Simulation summary

Formula, Symmetry, Case, Functional, Remark, Result, lab value
cubic Cs2AgSbCl6, -, -, DFT (PBE), without LO-TO splitting, top optical phonon 252 cm-1, "highest zone-centre phonon 288 cm⁻¹ (powder, Raman)"
SrBaPb2S6, I-42m, at 3 GPa, DFT (LDA), doubtful, density of states within about 0.2 eV of the Fermi level 0.097 states/eV per atom, -
Ge3SSeTe, #107, -, DFT (PBEsol), -, lattice constant a 3.985 Å; lattice constant c 17.09 Å; density 5.588 g/cm³; mean distance to the nearest neighbour 2.600 Å, -
Sn2TiTaO6, #25, -, r2SCAN+rVV10, -, density 7.224 g/cm³; mean distance to the nearest neighbour 2.001 Å; lattice constant a 3.996 Å; lattice constant b 8.008 Å; lattice constant c 4.039 Å; mean distance from the Ti site to its 5 nearest neighbours 1.993 Å, -
Fe4Ni, Fmmm, -1.5% biaxial strain in the (001) plane, PET-OMat-S (machine-learned potential), -, "energy relative to the unstrained cell 4.874 meV/atom; mean in-plane stress, positive in tension -4.714 GPa", -
Ir, #227, -, DFT (r2SCAN), -, volume 15.3 Å³/atom, Ir (Fm-3m): volume 14.15 Å³/atom (diffraction)
cubic LaGaO3, -, at 6 GPa, MACE-MPA-0 (machine-learned potential), -, lowest optical phonon at the zone centre (negative if imaginary) 78.44 cm⁻¹, -
ZnC2Se2, #7, -2.4% biaxial strain in the (010) plane, HSE06+D3(BJ), doubtful: the gap is so narrow that the bands may be crossed or inverted, theoretical smallest direct gap 0.065 eV, -